DFT results

crystal, symmetry, case, experiment, method, result
Pt3Si, No. 12, "(001) biaxial strain, ε = +0.75%", "Pt3Si (C2/m): a = 7.724, b = 7.767, c = 5.39 Å (on the paper's own axes); unstrained Pt3Si (α, low-temperature, GePt3 type, C2/m): density = 17.56 g/cm³", r²SCAN, cell parameter a 7.736 Å; lattice parameter b 7.919 Å; unit cell dimension c 5.383 Å; D_calc 17.01 g/cm³; average nearest-neighbor distance ⟨d_NN⟩ 2.385 Å; min. Pt–1NN distance 2.342 Å
Lu5Se4S, I4/mmm, "-3% biaxial strain in the (001) plane, other dimensions held", -, HSE06, calculated band gap 0.00 eV